Computed values

According to r²SCAN+rVV10, MoO3-II (P21/m) (-1.5% biaxial strain in the (001) plane) has an onset of strong absorption (10 per μm) of 3.348 eV, a reflectance at 589 nm of 20.83 %, a refractive index at 589 nm of 2.679, an extinction coefficient at 589 nm of 0.000, a refractive index at 193 nm of 1.655 and an extinction coefficient at 193 nm of 1.374. In experiments on unstrained MoO3 (Pnma), the refractive index is 2.3.
At the r²SCAN level, Al2W3 (R-3m) shows a volume of 15 Å³ per atom.
At the PET-OMat-S (machine-learned potential) level, lead thiosilicate (Pb2SiS4) (P21/m) shows a volume of 26 Å³ per atom. As measured, Pb2SiS4 (P21/c) has a volume of 24.43 Å³/atom (diffraction).
At the GGA-PBEsol level, ScCuGa2 (Cmcm) shows a formation energy of -0.5 eV per atom.
At the PBE0 level, stannite copper cadmium germanium selenide shows an onset of strong absorption (10 per μm) of 2.175 eV, a reflectance at 589 nm of 28.84 %, a refractive index at 589 nm of 3.262, an extinction coefficient at 589 nm of 0.415, a refractive index at 193 nm of 2.590 and an extinction coefficient at 193 nm of 1.512.
At the Stillinger-Weber (force field) level, Cd4Hg4Se7Te (Pmm2) shows a shear modulus (Hill average) of 23.14 GPa, a Young's modulus (Hill average) of 60.28 GPa, a Poisson's ratio (Hill average) of 0.302, a longitudinal speed of sound in a polycrystal of 3.414 km/s, a transverse speed of sound in a polycrystal of 1.817 km/s and an elastic Debye temperature of 197.6 K.
At the r²SCAN level, Sc3GeN (Pm-3m) (at 12 GPa) shows a lattice constant a of 4.229 Å, a density of 4.864 g/cm³ and a mean distance to the nearest neighbour of 2.290 Å.
At the SCAN+rVV10 level, InSH (Pm) (-1% uniaxial strain along [001]) shows a mean electron effective mass of 0.33 electron masses.
According to GGA-PBEsol, cesium fluorosilicate (Cs2SiF6) (Fm-3m) has a density of 3.942 g/cm³, a mean distance to the nearest neighbour of 2.034 Å, a lattice constant a of 8.825 Å and a mean distance from the Si site to its 6 nearest neighbours of 1.713 Å. Experimentally, Cs2SiF6 (Fm-3m) has a = 8.88 Å (K2PtCl6 type).
At the HSE level, Al4Ni3Ag (P-4m2) (+0.8% uniaxial strain along [001]) shows a calculated band gap of 0.0 eV.
At the HSE06@PBE level, MgSn5O6 (P4mm) (at 1.5 GPa) shows a calculated band gap of 0.8 eV.
At the PBEsol+SOC level, FePt2Ga (I4/mmm) shows a net magnetic moment of 0.8 μB per atom.
According to HSE, Al2Ga3N3As2 (C2) (-3% biaxial strain in the (001) plane) has a calculated smallest direct gap of 2.263 eV, a hole mass (harmonic mean over directions) of 1.247 m_e, an energy relative to the unstrained cell of 20.64 meV/atom and a mean in-plane stress, positive in tension of -7.579 GPa.
According to PET-OMAD-S (machine-learned potential), Sn2Pb7Si (Cm) (remark: without LO-TO splitting) has a highest zone-center phonon frequency of 264 cm⁻¹.
According to r²SCAN, La4RhAu2In (R-3m) has a calculated band gap of 0.0 eV.
At the HSE06+D3 level, wurtzite MgTe (P63mc) shows a calculated smallest direct gap of 3.384 eV and an energy relative to the P-3m1 structure of -71.80 meV/atom. In the lab, it shows a band gap of 3.49 eV (β, wurtzite, direct).